Simulation summary

Li<sub>2</sub>RhGa in F-43m / r2SCAN / cell volume per atom: 13.1 Å3/atom; vs experiment: volume 13.72 Å³/atom (diffraction)
two-layer pseudowollastonite (CaSiO<sub>3</sub>) in C2/c / Boltzmann equation in r2SCAN / mean relative spectral width of the phonon modes at room temperature from Boltzmann transport theory at the r²SCAN level: 8.51 %
BaHgS<sub>2</sub> in Pmc2<sub>1</sub> / TASK / calculated direct–fundamental bandgap difference (TASK): 0.05 eV
V3Mn4Al in Im-3m / r2SCAN+rVV10 / calculated band gap E<sub>g</sub>: 0.00 eV